First-principles data

## YZrN₂ [#123]
GGA-PBEsol results
volume per atom: 12.9 Å³ per atom

## chalcopyrite BeSiN₂, biaxial ε∥ = -0.75%, (100) plane
r²SCAN results
volume per atom: 8.3 Å³ per atom
expt.: unstrained BeSiN2 (Pna21): volume 8.36 Å³/atom (diffraction)

## ZrTi3N2 [Imma]
MACE-MPA-0 (machine-learned potential) results
volume per atom: 13.4 Å³ per atom

## La₄SeO₃ [#221]
LDA results
volume per atom: 19.4 Å³ per atom

## Ti₄InC₂As [#187]
r2SCAN+D3(BJ)-ATM results
volume per atom: 14.0 Å³ per atom

## GeC [#166]
PET-OMat-S (machine-learned potential) results
volume per atom: 12.6 Å³ per atom

## Cs₂FeCdC₆N₆ [#225], at 2 GPa
HSE06 results
volume per atom: 18.9 Å³ per atom

## ZrGeSb [#129], uniaxially strained by -1% along [001]
r²SCAN results
volume per atom: 21.1 Å³ per atom

## La₃ZnIn₂ [#123]
HSE06 results
volume per atom: 29.6 Å³ per atom

## HfZrGe₂O₈ [#82]
PET-MAD-S 1.6 (machine-learned potential) results
volume per atom: 10.4 Å³ per atom

## Rh₄SiP [#166]
optB88-vdW results
volume per atom: 14.6 Å³ per atom

## InAl3PAs3 [Pmm2], at 2 GPa
r2SCAN+D3(BJ)-ATM results
volume per atom: 22.7 Å³ per atom

## O1-NiO₂ [#164], uniaxially strained by -0.8% along [11̄00]
vdW-DF2 results
remark: doubtful: it relaxed to a cell whose proportions differ from the given one's by over 8%
volume per atom: 10.6 Å³ per atom

## Zr₂NbSi₂ [#127]
mBEEF results
volume per atom: 17.5 Å³ per atom

## CaSnS₂ [#123], biaxial ε∥ = +3%, (001) plane
r²SCAN results
volume per atom: 25.1 Å³ per atom

## Ru3WO8 [Immm]
HSE06 results
volume per atom: 10.6 Å³ per atom

## In4GaP4Sb [R3m]
GFN1-xTB (tight binding) results
volume per atom: 26.8 Å³ per atom

## spinel ZnGa₂O₄
r2SCAN+rVV10 results
volume per atom: 10.2 Å³ per atom

## Hg₆ZnS₂Se₅ [#160]
Stillinger-Weber (force field) results
volume per atom: 26.4 Å³ per atom

## Al₃BN₄ [#160]
r²SCAN results
volume per atom: 9.3 Å³ per atom

## TiSnTaSe₆ [#156]
r2SCAN+rVV10 results
volume per atom: 23.5 Å³ per atom

## MgAg₂SnS₄ [#111]
GGA-PBEsol results
volume per atom: 23.2 Å³ per atom

## LiNbO2 [P63/mmc]
optPBE-vdW results
volume per atom: 9.7 Å³ per atom
expt.: volume 9.66 Å³/atom (diffraction)

## CaSe₂ [#15]
LDA results
volume per atom: 24.0 Å³ per atom